Computed values

CAM-B3LYP+SOC gives SnHg3S4 (P-43m) (-1% biaxial strain in the (001) plane) a calculated electronic band gap of 3.3 eV. Measurements on C6H4Br2O2Se (Pc) find a volume of 13.96 Å³/atom (120 K, diffraction). rVV10 gives monoclinic C6H4Br2O2Se (Pc) an average volume per atom of 14 Å3/atom. AM05 predicts that cubic MoPt3 (Pm-3m) (ε_biax = +1.5% in the (001) plane, all other strains zero) has a density of states within about 0.2 eV of the Fermi energy of 1.152 states/eV per atom, a spin polarization near EF of 16.60 %, a largest atomic spin magnetic moment of 1.300 μ_B, a strain energy Es of 11.36 meV atom⁻¹ and a mean in-plane normal stress in the tension-positive convention of 8.300 GPa. PBEsol predicts that monoclinic Fe3PtNi4 (C2/m) has a distance from iron to the closest atom in its first coordination shell of 2.453 angstrom and a distance from Fe to its farthest first-shell neighbor of 2.651 angstrom. r2SCAN predicts that cubic Mg6Si2NF (Fm-3m) has a lattice parameter along the a axis of 8.523 angstrom, a crystal density of 2.522 g/cc, an avg. NN distance rNN of 2.263 angstrom, a distance from silicon to the closest atom in its first coordination shell of 3.014 angstrom and a distance from Si to its farthest first-shell neighbor of 3.014 angstrom. PET-OMat-S (machine-learned potential) gives tetragonal Ni4BGe (P4/mmm) (lattice fixed to that of Ni4BSi) a VRH shear modulus G of 48.18 GPa, a VRH-averaged elastic modulus E of 135.0 GPa, an elastic stiffness coefficient c11 of 287.2 GPa, an elastic stiffness coefficient c12 of 183.0 GPa, an elastic stiffness coefficient c13 of 195.4 GPa and an elastic stiffness coefficient c33 of 321.1 GPa. r2SCAN gives Ag3Cu5 (P2/m) (remark: doubtful: the k-mesh, or the interpolation on it, may be too coarse) a density of states within about 0.2 eV of the Fermi energy of 0.281 states/eV per atom. LAK gives AuSnBi (P-43m) an average volume per atom of 30 Å3/atom. MACE-MPA-0 (machine-learned potential) gives cubic MgPt2 (Fd-3m) an incompressibility of 150 GPa. HSE06 predicts that NaCl3 (R-3m) has a calculated direct band gap of 3.950 eV. r2SCAN predicts that tetragonal MgCdTe2 (P-4m2) has a mh* (harmonic average over directions) of 0.347 mₑ, a VRH shear modulus G of 13.90 GPa, a VRH-averaged elastic modulus E of 37.30 GPa, an elastic stiffness coefficient c11 of 61.87 GPa and an elastic stiffness coefficient c12 of 22.70 GPa. GW (G0W0@r²SCAN) predicts that trigonal ZnHgSSe (P3m1) (biaxial ε∥ = -1.5%, (10-10) plane) has a calculated direct band gap of 1.184 eV. HSE06 predicts that rhombohedral MoAgCl6 (R-3) (under uniaxial strain of -1% in the [1-100] direction) has a magnetic moment of 0.1 μB per atom. r2SCAN gives tetragonal Ni5In2Sn (I4/mmm) (remark: doubtful) a density of states within about 0.2 eV of the Fermi energy of 0.578 states/eV per atom. r²SCAN+D3(BJ) gives rhombohedral As2S2Se (R3m) (biaxial ε∥ = +1%, (0001) plane) an average volume per atom of 21 Å3/atom. LDA gives a 2D form of tin disulfide a mh* (harmonic average over directions) of 0.450 mₑ. LDA gives orthorhombic InGa3AsSb3 (Amm2) an average volume per atom of 28 Å3/atom. PBEsol gives MgCdNi4Ga2 (Cmmm) (remark: doubtful: it relaxed to a cell whose proportions differ from the given one's by over 8%) a density of states within about 0.2 eV of the Fermi energy of 0.582 states/eV per atom, a VRH shear modulus G of 34.68 GPa, a VRH-averaged elastic modulus E of 96.39 GPa, a ν_VRH of 0.390, an aggregate compressional wave velocity VP of 4.816 km/s and a polycrystalline shear wave velocity of 2.047 km/s. r²SCAN+rVV10 predicts that tetragonal VPd6In (P4/mmm) has an E_form of -0.4 eV/atom. MACE-MPA-0 (machine-learned potential) predicts that hexagonal hafnium monoxide (P-62m) (uniaxial ε_[11-20] = -3%, ε⊥ = 0) has a strain energy Es of 8.375 meV atom⁻¹ and a uniaxial tensile stress (negative in compression) of -7.450 GPa. WC predicts that tetragonal W3ReO12 (I4mm) has an average volume per atom of 14 Å3/atom. r2SCAN gives V2MoSi5C8 (R3m) an average volume per atom of 11 Å3/atom. LDA gives trigonal TiSnNbS6 (P-31c) a density of states within about 0.4 eV of the Fermi energy of 0.277 states/eV per atom. PBEsol predicts that orthorhombic Co2PtSiGe (Amm2) (pressure: 2 GPa) has a lattice parameter along the a axis of 5.093 angstrom, a lattice parameter b of 3.447 angstrom, a c of 7.795 angstrom, a crystal density of 10.04 g/cc, an avg. NN distance rNN of 2.360 angstrom and a distance from cobalt to the closest atom in its first coordination shell of 2.303 angstrom. SevenNet-l3i5 (machine-learned potential) predicts that tetragonal Fe6CoAl (P4/mmm) (remark: without LO-TO splitting) has a highest-frequency Γ mode without LO–TO splitting of 363 cm⁻¹. Measurements on ZnTe (F-43m) at ambient pressure find a volume of 28.08 Å³/atom (diffraction). vdW-DF-C09 predicts that ZnTe (P63/mmc) (at 2 GPa) has an average volume per atom of 27 Å3/atom. r2SCAN predicts that tetragonal Ca5PdAg4 (P4/mmm) (under uniaxial strain of +1% in the [100] direction) has a density of states within about 0.2 eV of the Fermi energy of 0.571 states/eV per atom, a strain energy Es of 0.379 meV atom⁻¹ and a uniaxial tensile stress (negative in compression) of 0.387 GPa. r2SCAN predicts that WMo2Ni (R-3m) (on the lattice of NbMo2Ni) has a density of states within about 0.2 eV of the Fermi energy of 0.915 states/eV per atom and a mean Fermi velocity ⟨vF⟩ of 4.258 10⁵ m/s. PET-OMat-S (machine-learned potential) gives tetragonal VRuPd2 (P4/mmm) (remark: without LO-TO splitting) a highest-frequency Γ mode without LO–TO splitting of 221 cm⁻¹. r2SCAN predicts that monoclinic Sn3Se4 (C2/m) has an average volume per atom of 28 Å3/atom. LDA predicts that monoclinic Mg2SnCdSe4 (C2/m) has an average volume per atom of 22 Å3/atom. r2SCAN gives cubic NaBaHgBi (F-43m) (biaxial ε∥ = +0.5%, (111) plane) an electron effective mass of 0.19 mₑ.